crystal, symmetry, case, functional, result, measured
NbSi2C3, P3m1, "-3.6% biaxial strain parallel to (11-20), zero out-of-plane strain", MS2, DOS near EF (about ±0.4 eV) 0.268 states/eV per atom, -
ordered NiZr0.5Ti0.5O3, R3, -, SevenNet-l3i5 (machine-learned potential), polycrystalline shear modulus in the Voigt-Reuss-Hill approximation 60.72 GPa; Young's modulus E in the Hill approximation 162.0 GPa; elastic constant C11 277.5 GPa; elastic constant C12 157.5 GPa; elastic constant C13 105.9 GPa; elastic constant C33 206.1 GPa, -
rhombohedral potassium hexafluoroarsenate, -, -1.5% [11-20] uniaxial strain, PBE, mean atomic volume 15.4 Å^3/atom, "unstrained KAsF6 (R-3): volume = 14.17 Å³/atom (291 K, diffraction)"
SnZrSr2O6, P4/mcc, -, rigid-ion Morse (force field), mean atomic volume 13.8 Å^3/atom, -
ordered Mg0.5Cd0.5S, P3m1, with the lattice vectors of MgCdSe2, PBEsol, static relative permittivity 9.9, -
Sn2Ni3Sb2, Cm, "+3% biaxial strain parallel to (001), zero out-of-plane strain", PBEsol, DOS near EF (about ±0.2 eV) 0.461 states/eV per atom; energy relative to the unstrained structure 23.13 meV/atom; average of the two in-plane principal stresses (tension taken as positive) 6.508 GPa, -
In6Se5S, Cm, -, HSE06@PBE, theoretical energy band gap 1.09 eV, -
Mg3Zn4O7, Cm, Cm order with 52% unlike pairs, PBEsol, formation enthalpy -2.00 eV/atom, -